We ran rev-vdW-DF2 on monoclinic TiSeS4 in P2/m (-2.4% isotropic strain within the (100) plane) and found that its strong-absorption edge at α = 10 × 10⁴ cm⁻¹ is 0.944 eV, its power reflection coefficient at 589 nm is 40.44 %, its index of refraction n for 589 nm light is 3.571, its 589 nm extinction coefficient is 1.757, its index of refraction n for 193 nm light is 0.709 and its 193 nm extinction coefficient is 1.808. When rhombohedral Cd2InBiO6 in R3 is calculated with QSGW, the calculated VBM–CBM gap is 2.03 eV. We ran r2SCAN on hexagonal In3O in P6322 and found that its N(E) within ~0.2 eV of EF is 0.192 states/eV per atom. When Sr2SI2 in P-3m1 is calculated with r2SCAN+D3(BJ), the volume per atom is 37.1 Å³ per atom. When tetragonal VCo4Ga3 in P4/mmm is calculated with PBEsol+DMFT, the calculated VBM–CBM gap is 0.00 eV. We ran r2SCAN on trigonal In6Rh2Pt in P-3m1 and found that its calculated VBM–CBM gap is 0.00 eV. When Y3ZrRh4 in P4/mmm (-2% biaxial strain in the (001) plane) is calculated with r2SCAN, the unit-cell parameter a is 3.283 Å, the unit cell dimension c is 14.14 Å, the ρ is 8.385 g/cm^3, the mean nearest-neighbour distance is 2.868 Å, the shortest Y–neighbor distance in the first coordination shell is 2.909 Å and the d_max from Y to its first coordination shell is 3.564 Å. When rutile MnO2 (+0.75% isotropic strain within the (001) plane) is calculated with r2SCAN, the calculated VBM–CBM gap is 0.36 eV. In experiments on unstrained MnO2 (P42/mnm), the band gap is 0.26 eV (powder). When monoclinic Si3TeO8 in C2 is calculated with PBEsol, the electron effective mass m* is 1.47 m0. We ran PBEsol on tetragonal ErCoC in P42/mmc (under uniaxial strain of -1.6% in the [100] direction) and found that its net magnetic moment μ is 1.05 μB per atom. We ran HISS on monoclinic Na2VS2F in C2/m (remark: doubtful) and found that its calculated VBM–CBM gap is 2.48 eV. We ran PBEsol on orthorhombic Mn4P2O9 in Pnma and found that its volume per atom is 12.7 Å³ per atom. When cubic SiH4 in I-43m (-2.4% isotropic strain within the (111) plane) is calculated with HSE06+D3, the calculated minimum direct band gap is 8.253 eV. We ran r2SCAN on monoclinic Ga3Al5PAs7 in Pm (under uniaxial strain of +1.6% in the [001] direction) (remark: doubtful) and found that its electron effective mass m* is 0.16 m0. When tetragonal Nb3Co in P4/mmm (same cell size and shape as Nb3Ru) is calculated with PBEsol+DMFT, the largest long-lived d-shell local moment in the paramagnetic state is 0.730 Bohr magnetons, the largest instantaneous d-electron local moment is 1.751 Bohr magnetons and the ratio of the quasiparticle effective mass to the band mass is 1.815. When monoclinic In2Si2O7 in C2/m (under uniaxial strain of -1% in the [001] direction) is calculated with PBEsol (remark: without LO-TO splitting), the maximum zone-center phonon frequency (no LO-TO splitting) is 1135 cm-1. In the lab, unstrained In2Si2O7 (C2/m) shows a highest zone-centre phonon of 1175 cm⁻¹ (infrared spectroscopy).